Computed values

crystal  symmetry  system  theory  remark  result  observed
NbMn2Ga  Fm-3m  on the lattice of MoMn2Ga  MACE-MPA-0 (machine-learned potential)  -  shear modulus (VRH average) 112.4 GPa; VRH-averaged elastic modulus E 290.7 GPa; C11 327.6 GPa; C12 187.2 GPa; C44 154.2 GPa; Poisson's ratio (Hill) 0.293  -
AlCo5IrMo  Amm2  (100) plane strained biaxially by -1.5%  r²SCAN  -  cell parameter a 4.142 Å; cell length b 5.027 Å; lattice constant c 8.755 Å; crystallographic density D_x 11.11 g/cc; average nearest-neighbour interatomic distance 2.445 Å; shortest Mo–X distance (X in the first shell) 2.428 Å  -
BiPbRb  P6_3mc  (11-20) plane strained biaxially by +2%  PET-OMAD-S (machine-learned potential)  -  strain energy per atom 2.367 meV atom⁻¹; direction-averaged in-plane stress σ_ip (positive for tension) 0.485 GPa  -
MgHgZn8Se6Te4  C2  -  SOGGA  -  mean atomic volume 25.3 Å^3/atom  -
ordered In0.5Ga0.5Sb  P4/mmm  uniaxially strained by +1% along [110]  PET-OMat-S (machine-learned potential)  -  strain energy per atom 0.817 meV atom⁻¹; axial stress under uniaxial loading (tensile positive) 0.968 GPa  -
Bi2Sr3Se6  R-3m  -  HSE06+D3  -  calculated E_g 1.36 eV  -
Zn4GeSb3  Pm-3m  -  PET-OMAD-S (machine-learned potential)  without LO-TO splitting  highest optical phonon frequency at Γ 167 cm-1  -
Al3InN3Sb  P3m1  -  rev-vdW-DF2  -  E_form -1.02 eV/atom  -
Cu2TlCsF4  I222  -  PBEsol  -  E_form -1.59 eV/atom  -
Li2TeI6  R-3  -  mBJ  -  hole effective mass (harmonic mean over directions) 1.822 m₀  -
ordered Sr2Ir2GaSn0.5Ge0.5  I4mm  -  r²SCAN  -  average DOS within approximately ±0.4 eV of the Fermi level 0.456 states/eV per atom  -
In2Ga2BaO7  R32  -  N12  -  mean atomic volume 19.8 Å^3/atom  -
hcp Mn  P63/mmc  at 10 GPa, started as hcp  PBEsol  -  mean atomic volume 10.0 Å^3/atom  Mn (I-43m) at ambient pressure: volume 12.20 Å³/atom (diffraction)
Au3In  Pmmn  +2.25% shear strain between [010] and [100]  PBEsol  -  calculated E_g 0.00 eV  -
ordered Mg0.5Hg0.5SnO3  R3  -  MS1  -  hole effective mass (harmonic mean over directions) 2.061 m₀  -
Zn2SiO4-V  Imma  -1.5% biaxial strain in the (001) plane  HSE06  -  calculated direct band gap 4.383 eV; strain energy per atom 4.359 meV atom⁻¹; direction-averaged in-plane stress σ_ip (positive for tension) -4.672 GPa  unstrained Zn2SiO4 (willemite, R-3): band gap 5.4 eV
Ni2Fe5  C2/m  -  MACE-MPA-0 (machine-learned potential)  without LO-TO splitting  highest optical phonon frequency at Γ 256 cm-1  -
SrAuSn2Ge  I4mm  -  BEEF-vdW  -  average DOS within approximately ±0.2 eV of the Fermi level 0.358 states/eV per atom  -
Ca4PBiS  I4mm  P = 1 GPa  MS0  -  calculated direct band gap 1.297 eV  -
MoRuIrO6  P3m1  -  r²SCAN  -  average DOS within approximately ±0.4 eV of the Fermi level 0.264 states/eV per atom; DOS spin polarization near E_F 0.97 %; maximum local spin moment 1.739 Bohr magnetons  -
IrAg2SrF8  P2/m  -  SevenNet-l3i5 (machine-learned potential)  doubtful: it relaxed to a cell whose proportions differ from the given one's by over 8%  shear modulus (VRH average) 9.19 GPa; VRH-averaged elastic modulus E 24.60 GPa; Poisson's ratio (Hill) 0.339; polycrystalline longitudinal sound velocity 2.631 km s⁻¹; isotropic aggregate V_S 1.298 km s⁻¹; θ_D from elastic constants 170.7 K  -
Ag2MnGaSe4  Fmm2  -  PBEsol+DMFT  -  calculated E_g 0.00 eV  -
Ni3Fe7  C2/m  uniaxially strained by +2% along [001]  MACE-MPA-0 (machine-learned potential)  -  strain energy per atom 1.328 meV atom⁻¹; axial stress under uniaxial loading (tensile positive) 1.469 GPa  -
Au6PtIn  I4/mmm  -  MACE-MPA-0 (machine-learned potential)  -  C44 23.39 GPa; Poisson's ratio (Hill) 0.427; polycrystalline longitudinal sound velocity 3.060 km s⁻¹; isotropic aggregate V_S 1.090 km s⁻¹; θ_D from elastic constants 140.3 K  -
AgCN  R3m  -  r²SCAN+D3(BJ)  -  calculated E_g 3.12 eV  -
TiCoSi  Pnma  -  r²SCAN  doubtful: two programs disagree under PBEsol  k (589 nm) 3.341  -
Si4CSn3  R3m  P = 2 GPa  r²SCAN  -  cell parameter a 3.972 Å; lattice constant c 39.41 Å; crystallographic density D_x 4.445 g/cc; average nearest-neighbour interatomic distance 2.356 Å; shortest Sn–X distance (X in the first shell) 2.195 Å; longest Sn–neighbour distance in the first coordination sphere 2.570 Å  -
B3AlSb4  Amm2  -  PBEsol+D3  -  mean atomic volume 20.3 Å^3/atom  -
Hf4Fe4Cu2Rh2AlIn3  Fmm2  -0.5% biaxial strain in the (001) plane  HSE06  -  average DOS within approximately ±0.4 eV of the Fermi level 0.251 states/eV per atom; DOS spin polarization near E_F 11.52 %; maximum local spin moment 2.749 Bohr magnetons  -
ZnSiO3  R32  -  SevenNet-l3i5 (machine-learned potential)  -  mean atomic volume 9.2 Å^3/atom  ZnSiO3 (C2/c): volume 11.05 Å³/atom (diffraction)
CdCu2SiTe4  Aem2  -  r²SCAN  doubtful  hole effective mass (harmonic mean over directions) 0.203 m₀  -
HfNbAg  I4mm  -  PBEsol  without LO-TO splitting  highest optical phonon frequency at Γ 195 cm-1  -